When Hf2AlN MAX phase [P63/mmc] is calculated with PET-OMat-S (machine-learned potential), the volume is 15.8 Å³ per atom.

When KNaLiAu3P2 [R3m] is calculated with GGA-PBEsol, the volume is 21.7 Å³ per atom.

When titanium iron ruthenium silicide (Ti3FeRu5Si3) [Imm2] is calculated with HISS+SOC, the volume is 12.7 Å³ per atom.

We ran vdW-DF3-opt1 on aluminum indium gallium nitride (AlIn2GaN4) [I-4] and found that its volume is 13.1 Å³ per atom.

When V4CoOs3 intermetallic [Im-3m] is calculated with r²SCAN (remark: doubtful), the volume is 13.3 Å³ per atom.

When Pd7Au2 intermetallic [C2/m] is calculated with optPBE-vdW, the volume is 16.1 Å³ per atom.

When Mo2AlSiGe2 [Amm2] is calculated with r²SCAN+rVV10, the volume is 14.5 Å³ per atom.

When Hf4InC2As [P-6m2] is calculated with r²SCAN, the volume is 16.7 Å³ per atom.

When Zr4Nb4Ni intermetallic [I4/mmm] is calculated with r²SCAN, the volume is 19.2 Å³ per atom.

When NbIr3 [P63/mmc] is calculated with MACE-MPA-0 (machine-learned potential), the volume is 15.1 Å³ per atom. Measurements on NbIr3 (Pm-3m) find a volume of 14.75 Å³/atom (diffraction).

When barium lead telluride (BaPb2Te3) [C2/m] is calculated with PET-MAD-S 1.6 (machine-learned potential), the volume is 37.7 Å³ per atom.

When AgCuGa2Te2Se2 [C2] is calculated with r²SCAN, the volume is 26.1 Å³ per atom.